Simulation summary

Compound; Symmetry; System; Functional; Remark; Result; measured
silicon carbide (SiC); P3m1, no. 156; at a pressure of 1 GPa; DFT (PBE); -; average DOS within approximately ±0.2 eV of the Fermi level 0.182 states/eV per atom; -
Li₄YTaO₆; C2, no. 5; -; LAK; doubtful: it includes the strain energy of another functional's geometry; ΔE_f -2.90 eV atom⁻¹; -
Pb₂TiZrO₆; I4mm, no. 107; -; HSE06 hybrid DFT; -; computed direct band gap 4.053 eV; -
Ta₃Nb₃CN₂; P3m1, no. 156; (0001) biaxial strain, ε = -1.5%; DFT-LDA; -; average DOS within approximately ±0.2 eV of the Fermi level 0.389 states/eV per atom; -
AsAlNSb; P3m1, no. 156; -; DFT (PBE); -; ΔE_f 0.41 eV atom⁻¹; -
stannite-type copper cadmium tin selenide; -; at a pressure of 4 GPa; r2SCAN meta-GGA; -; ΔV/V_0 -5.606 %; -
SnCd₃Se₂Te₂; C2/m, no. 12; (001) biaxial strain, ε = +1%; DFT (PBEsol); -; "longest Sn–X distance (X = first-shell neighbor) 3.082 Å; strain perpendicular to the (001) plane -0.788 %"; -
K₃GaTe₃; P2₁/c, no. 14; -; PET-OMat-S (machine-learned potential); -; average volume per atom 40.6 A^3/atom; -
KTiPBr; R3m; -; DFT-LDA; doubtful: it includes the strain energy of another functional's geometry; ΔE_f -1.03 eV atom⁻¹; -
copper gallium sulfide (CuGaS₂); P3m1, no. 156; (101̄0) biaxial strain, ε = -2%; DFT (PBE); -; "ΔE vs. the undeformed cell 5.980 meV/atom; direction-averaged in-plane stress σ_ip (positive for tension) -2.507 GPa"; -
Ag₂H₂OSe; Pm, no. 6; -; DFT (PBEsol); -; "ρ 5.940 g/cc; average nearest-neighbor distance ⟨d_NN⟩ 1.566 Å; lattice parameter a 4.204 Å; unit-cell parameter b 4.206 Å; lattice parameter c 5.007 Å; lattice angle β of the conventional cell 99.05 deg"; -
MgMnO3; Pm-3m; -; DFT (PBEsol); -; net spin moment 0.60 μ_B/atom; -
GaSe; -; sheet; HSE06@PBE; -; EA 3.29 eV; -
cubic strontium hafnate; Pm3̄m, no. 221; +0.8% axial strain in the [110] direction; DFT (PBE); -; "minimum optical phonon frequency ω_min at the Γ point (imaginary modes negative) -36.82 1/cm; mean electronic dielectric constant ε_∞ 4.363; direction-averaged n(0) 2.089"; -
perovskite potassium nickel trifluoride; -; -; MACE-MPA-0 (machine-learned potential); -; average volume per atom 13.5 A^3/atom; -
HfPtNi₂Si₄; Pm, no. 6; -; TPSS; doubtful: it includes the strain energy of another functional's geometry; ΔE_f -0.45 eV atom⁻¹; -
MnPtNi₆; P4/mmm, no. 123; lattice parameters set to MnFeNi₆ values; DFT (PBE); -; "average DOS within approximately ±0.2 eV of the Fermi level 1.517 states/eV per atom; spin polarisation in the vicinity of the Fermi level -21.79 %; maximum local spin moment 2.869 μB"; -
wurtzite boron nitride; -; -; GW (G0W0@PBE); -; computed direct band gap 10.27 eV; BN (hexagonal (h-BN), P63/mmc): smallest direct gap 6.4 eV (film, 300 K, photocurrent spectroscopy)
MgHgIn₄S₈; F4̄3m, no. 216; ε_biax = +4.5% in the (110) plane, all other strains zero; r2SCAN meta-GGA; -; "average nearest-neighbor distance ⟨d_NN⟩ 2.632 Å; d_min(Mg–first shell) 2.563 Å; longest Mg–X distance (X = first-shell neighbor) 2.634 Å"; -
InGaAsSb; Pmm2, no. 25; -; DFT (PBE); -; "lattice parameter a 4.378 Å; unit-cell parameter b 4.403 Å; lattice parameter c 12.39 Å; ρ 5.300 g/cc; average nearest-neighbor distance ⟨d_NN⟩ 2.658 Å"; -
Sr2TiNbO6; P4/mmm; +1.5% biaxial strain in the (001) plane; DFT (PBEsol); -; "lattice parameter a 4.022 Å; lattice parameter c 7.857 Å; ρ 5.382 g/cc; average nearest-neighbor distance ⟨d_NN⟩ 2.133 Å; d_min(O–first shell) 1.951 Å; longest O–X distance (X = first-shell neighbor) 2.011 Å"; -
Cu6TeSe5; P3m1; +2% biaxial strain in the (0001) plane; PET-MAD-S 1.6 (machine-learned potential); -; "ΔE vs. the undeformed cell 5.912 meV/atom; direction-averaged in-plane stress σ_ip (positive for tension) 2.610 GPa"; -
PbSn; I4̄m2, no. 119; -; PET-OMat-S (machine-learned potential); -; average volume per atom 30.7 A^3/atom; -
ordered ZnS₀.₇₅Te₀.₂₅; Cm, no. 8; -; PBE0; -; computed band-gap energy 2.60 eV; -